Calculated properties

Task: estimate the DFT (PBE) result for a free-standing 2D crystal of Mo2TeSe3 (remark: doubtful: it includes the strain energy of another functional's geometry).
Answer: E_mix (reference: MoTe2 and MoSe2 sheets of the same type) -19.31 meV per atom

Task: estimate the DFT (PBE) result for a (111)-cut slab of CaF2 (calcium fluoride) (with a thickness of about 13 Å).
Answer: E_vac − E_CBM 1.42 eV

Q: What does DFT (r2SCAN) give for TaNbC2 (space group No. 12)?
A: The shortest interatomic distance is 2.223 Å.

Q: What does DFT (PBE) give for a neutral H interstitial (H_{i}) in GaAl5As6 (space group No. 156) (36-atom simulation cell, with respect to the elemental phases) (remark: doubtful: it includes the strain energy of another functional's geometry)?
A: The ΔEf is 1.54 eV.

Q: What does DFT (PBEsol) give for a (100)-oriented Ge2Si5C surface (space group No. 82) (13.2 Å thick film)?
A: The calculated band gap is 0.39 eV.

Q: What does HSEsol give for neutral Al on the As site (Al_{As}) in AlAs (aluminum arsenide) (simulation box of 32 atoms) (remark: doubtful)?
A: The net spin magnetization integrated over the cell is 2 μB.

In experiments on Mo (Im-3m), the mean surface energy is 1.96 J/m² (solid at melting point).
Q: What does PET-OMAD-S (machine-learned potential) give for the (001) face of Mo (molybdenum) (9.5 Å thick film)?
A: The surface energy is 3.54 J m⁻².

Task: estimate the r²SCAN+rVV10 result for a free-standing 2D crystal of 2H-WSSe (N = 3 layers).
Answer: energy of cleavage 0.44 J m⁻²

Task: estimate the r²SCAN+D3(BJ)-ATM result for a neutral Te-site vacancy (V_{Te}) in a sheet of TiSTe (supercell of 36 atoms at an in-plane biaxial strain of +3%) (remark: doubtful).
Answer: workfunction 5.16 eV

Q: What does SevenNet-0 (machine-learned potential) give for a (0001)-oriented Co3Ru surface (space group No. 194) (6.0 Å thick film)?
A: The surface energy is 1.99 J m⁻².

When SnS2 (P-3m1) is measured, the electron affinity is 4.16 eV (single crystal, 300 K, slight surface contamination, possible band bending, XPS and IPES).
Q: What does DFT-LDA give for a sheet of 4H-SnS2 (space group P63mc) (4 layers) (remark: doubtful)?
A: The E_vac − E_CBM is 5.62 eV.

Q: What does DFT (PBEsol) give for Hg substituting for Cu in chalcopyrite CuGaS2 (space group I-42d) (1 in 8)?
A: The lattice parameter a is 5.345 Å, the c lattice constant is 10.62 Å, the avg. dopant–NN distance (4 neighbors) is 2.539 Å and the change in cell volume per atom is 3.770 %.

Q: What does DFT (r2SCAN) give for the (001) surface of Al4GeO8 (space group C2/m) (22.9 Å film) (remark: doubtful: it includes the strain energy of another functional's geometry)?
A: The surface energy is 1.74 J m⁻².

Task: estimate the HSE06@PBE result for Mg2HgZnS4 (space group No. 6).
Answer: calculated band gap 2.35 eV

In experiments on NiSi (Pnma), the work function is 4.82 eV.
Task: estimate the DFT (PBEsol) result for a (100)-oriented MnP-type nickel monosilicide surface (10.2 Å thick film).
Answer: workfunction 4.90 eV

Task: estimate the DFT (r2SCAN) result for MnFeNi (space group No. 156).
Answer: DOS near EF (about ±0.4 eV) 1.305 states/eV per atom

Task: estimate the DFT (r2SCAN) result for neutral S on the Te site (S_{Te}) (site 3 of 3) in Ga4Te3S (space group No. 156) (referenced to the elemental phases, 32 atoms per supercell, biaxial ε∥ = -2% in (0001)) (remark: doubtful: it includes the strain energy of another functional's geometry).
Answer: ΔEf -0.86 eV

Q: What does DFT (PBEsol) give for the (110) face of K (potassium) (space group No. 229) (14.8 Å thick film)?
A: The geometric slab thickness excluding atomic radii is 11.06 Å.

Task: estimate the PET-OMAD-S (machine-learned potential) result for SnSi3 (space group No. 156).
Answer: ΔEf 0.13 eV atom⁻¹

Task: estimate the DFT-LDA result for a (001)-cut slab of Fe (iron) (about 8 Å thick, with nickel in place of the outermost iron).
Answer: spin polarization around the Fermi energy -2.88 % and largest on-site spin moment 2.189 μB

Q: What does RPBE give for a (10-10)-oriented NiAuSn2 surface (space group No. 164) (10.8 Å thick film) (remark: doubtful: it includes the strain energy of another functional's geometry)?
A: The surface energy is 0.63 J m⁻².

Task: estimate the hybrid DFT (HSE06) result for substitutional N on the O site (N_{O}) (next to 3 Cd and 1 Zn) in CdZnO2 (space group No. 156) (-2.4% biaxial strain in the (0001) plane (indexed on the ordered cell), 25% N doping).
Answer: calculated electronic gap between occupied and empty levels 0.000 eV

Task: estimate the DFT (PBE) result for ScIn2AlO6 (space group No. 187).
Answer: calculated widest gap in the density of states around EF 2.064 eV and calculated electronic gap between occupied and empty levels 2.064 eV

Task: estimate the DFT (PBE) result for Ca2NbTiO6 (space group No. 123).
Answer: ΔEf -3.04 eV atom⁻¹

Q: What does DFT-LDA give for substitutional Bi on the Sn site (Bi_{Sn}) in rocksalt tin selenide (space group No. 225) (with 12.5% bismuth)?
A: The calculated electronic gap between occupied and empty levels is 0.000 eV.

Task: estimate the PET-MAD-S 1.6 (machine-learned potential) result for In3Ga3Sb2As4 (space group No. 8).
Answer: polycrystalline longitudinal elastic wave velocity vl 4.065 km s⁻¹, shear sound speed (polycrystalline) 2.275 km s⁻¹ and Debye temperature from elastic constants 249.4 K

Task: estimate the DFT-LDA result for substitutional Hf on the Nb site (Hf_{Nb}) in Ta3NbC4 (space group No. 221) (1 out of 4).
Answer: DOS near EF (about ±0.4 eV) 0.333 states/eV per atom

Measurements on PtBi2 (Pa-3) find a volume of 25.08 Å³/atom (diffraction).
Q: What does DFT (PBEsol) give for pyrite-type PtBi2 (space group Pa-3)?
A: The cell volume per atom is 25.4 Å3/atom.

Task: estimate the rev-vdW-DF2 result for a free-standing 2D crystal of CrOCl (chromium(III) oxychloride) (space group No. 59) (1-layer).
Answer: E_vac − E_CBM 5.15 eV

Task: estimate the DFT (PBE) result for the (010) surface of TaNbP2 (space group Cm) (6.7 Å film).
Answer: surface energy 2.61 J m⁻²

Task: estimate the DFT (r2SCAN) result for a (001)-oriented InBeN surface (space group No. 64) (5.0 Å thick film).
Answer: calculated band gap 0.99 eV

Q: What does SevenNet-0 (machine-learned potential) give for Co2NiSi6 (space group Immm)?
A: The ΔEf is -0.46 eV atom⁻¹.